At the PET-MAD-S 1.6+D3(BJ) (machine-learned potential) level, HfPtS$_4$ [P2/m] (biaxial ε$_∥$ = -1%, (100) plane) shows an average volume per atom of 20.3 Å^3/atom.
At the rev-vdW-DF2 level, MnCl2 [C2/m] (+2% uniaxial strain along [100]) shows an average volume per atom of 22.3 Å^3/atom.
As measured, unstrained NiP2 (C2/c) has a volume of 14.59 Å³/atom (diffraction). According to LDA, monoclinic NiP$_2$ (biaxial ε$_∥$ = +1.6%, (100) plane) has an average volume per atom of 14.1 Å^3/atom.
At the PET-OMat-S (machine-learned potential) level, NbMo3N4 [P-6m2] (-1% biaxial strain in the (10-10) plane) shows an average volume per atom of 10.2 Å^3/atom.
In the lab, BaSe (Fm-3m) shows a volume of 35.94 Å³/atom (diffraction). At the GGA-PBE level, B1 BaSe shows an average volume per atom of 37.1 Å^3/atom.
According to r²SCAN, HfPd [Cmcm] has an average volume per atom of 18.4 Å^3/atom.
At the PBE+D3(BJ) level, ZrSe$_2$ [P4$_2$/nmc] shows an average volume per atom of 23.4 Å^3/atom.
According to MACE-MPA-0 (machine-learned potential), Hf2ZrCr2N5 [R3m] (+1% biaxial strain in the (0001) plane) has an average volume per atom of 10.7 Å^3/atom.
Measurements on unstrained NaNbO3 (Pbcm) find a volume of 11.88 Å³/atom (diffraction). According to PET-OMat-S+D3(BJ) (machine-learned potential), NaNbO$_3$ [Pna2$_1$] (biaxial ε$_∥$ = -1.5%, (001) plane) has an average volume per atom of 11.9 Å^3/atom.
Experiment gives CrTe (P63/mmc) a volume of 21.31 Å³/atom (diffraction). At the GGA-PBE level, NiAs-type CrTe (AFM, alternating (0001) planes) shows an average volume per atom of 22.2 Å^3/atom.
Measurements on PbS (Fm-3m) find a volume of 25.91 Å³/atom (150 K, diffraction). According to r²SCAN, galena (PbS) has an average volume per atom of 26.6 Å^3/atom.
At the GGA-PBEsol level, HfNb$_3$Se$_5$O$_3$ [Pmm2] shows an average volume per atom of 19.4 Å^3/atom.